With DFT (r2SCAN), we obtain for AlGa7As2Sb6 in Pm, No. 6 (+1.6% biaxial strain parallel to (001)) a length of lattice vector a of 8.672 Å, a cell length b of 4.336 Å, a length of lattice vector c of 11.84 Å, a crystal density of 5.205 g/cm3, an average nearest-neighbor distance ⟨dNN⟩ of 2.581 Å and a shortest center-to-vertex distance in the Sb coordination polyhedron of 2.624 Å.
Calculations on Hg3ZnP8 in C2/m, No. 12 (+0.75% biaxial strain parallel to (100)) with r2SCAN+D3(BJ) (remark: doubtful: a label or description may not fit the structure that was computed) yield a length of lattice vector a of 9.479 Å, a length of lattice vector c of 7.862 Å, a crystal density of 6.287 g/cm3 and a perpendicular strain ε⊥ along the (100) normal of -0.471 %.
With DFT (r2SCAN), we obtain for Bi4Ba5 in Cmce, No. 64 a length of lattice vector a of 18.18 Å, a cell length b of 9.262 Å, a length of lattice vector c of 9.304 Å, a crystal density of 6.456 g/cm3, an average nearest-neighbor distance ⟨dNN⟩ of 3.457 Å and a shortest center-to-vertex distance in the Bi coordination polyhedron of 3.078 Å.
Calculations on Co8Ir in I4/mmm, No. 139 (P = 4 GPa) with DFT (PBEsol) yield a length of lattice vector a of 7.415 Å, a length of lattice vector c of 3.493 Å, a crystal density of 11.47 g/cm3, an average nearest-neighbor distance ⟨dNN⟩ of 2.414 Å, a shortest center-to-vertex distance in the Co coordination polyhedron of 2.400 Å and a first-shell Co bond distance (max.) of 2.538 Å.
With r2SCAN+D3(BJ), we obtain for AgS2TaO7 in Cmcm, No. 63 (+0.8% biaxial strain parallel to (100)) a length of lattice vector a of 10.70 Å, a cell length b of 7.758 Å, a length of lattice vector c of 7.224 Å, a crystal density of 5.148 g/cm3, an average nearest-neighbor distance ⟨dNN⟩ of 1.690 Å and a shortest center-to-vertex distance in the O coordination polyhedron of 1.491 Å.
Calculations on CoGaGe in Pnma with DFT (r2SCAN) yield a length of lattice vector a of 7.768 Å, a cell length b of 3.978 Å, a length of lattice vector c of 5.574 Å, a crystal density of 7.762 g/cm3, an average nearest-neighbor distance ⟨dNN⟩ of 2.382 Å and a shortest center-to-vertex distance in the Co coordination polyhedron of 2.371 Å.
With DFT (r2SCAN), we obtain for La4SbP2Se in P2/m, No. 10 a length of lattice vector a of 7.562 Å, a cell length b of 4.372 Å, a length of lattice vector c of 7.645 Å, a crystal density of 5.695 g/cm3, an average nearest-neighbor distance ⟨dNN⟩ of 3.057 Å and a conventional unit-cell parameter β of 109.3 deg.
With DFT (PBEsol), we obtain for VTaO5 in Pmc2_1, No. 26 (+3% biaxial strain parallel to (001)) a length of lattice vector a of 3.497 Å, a cell length b of 12.01 Å, a length of lattice vector c of 5.381 Å, a crystal density of 4.582 g/cm3, an average nearest-neighbor distance ⟨dNN⟩ of 1.776 Å and a shortest center-to-vertex distance in the Ta coordination polyhedron of 1.826 Å.
With DFT (r2SCAN), we obtain for MoW3O12 in Pmmm, No. 47 a length of lattice vector a of 3.804 Å, a cell length b of 5.381 Å, a length of lattice vector c of 10.76 Å, a crystal density of 6.330 g/cm3, an average nearest-neighbor distance ⟨dNN⟩ of 1.901 Å and a shortest center-to-vertex distance in the W coordination polyhedron of 1.902 Å.
Calculations on AlN in F-43m (at 12 GPa) with hybrid DFT (HSE06) yield a length of lattice vector a of 4.291 Å, a crystal density of 3.446 g/cm3, an average nearest-neighbor distance ⟨dNN⟩ of 1.858 Å, a shortest center-to-vertex distance in the Al coordination polyhedron of 1.858 Å, a first-shell Al bond distance (max.) of 1.858 Å and a volume strain εV of -4.970 %. Measurements on AlN (hexagonal, P63mc) at ambient pressure find a density of 3.255 g/cm³ (298 K). Measurements on AlN (zincblende, F-43m) at ambient pressure find a = 4.38 Å (298 K).
With r2SCAN+D3(BJ), we obtain for C9H9ClO3 in P2_1, No. 4 (P = 2 GPa) a length of lattice vector a of 5.880 Å, a cell length b of 6.569 Å, a crystal density of 1.718 g/cm3, an average nearest-neighbor distance ⟨dNN⟩ of 1.159 Å, a shortest center-to-vertex distance in the H coordination polyhedron of 1.016 Å and a first-shell H bond distance (max.) of 1.090 Å. When C9H9ClO3 (P21) is measured, a = 6.377, b = 6.972, c = 10.514 Å (122 K, on the paper's own axes).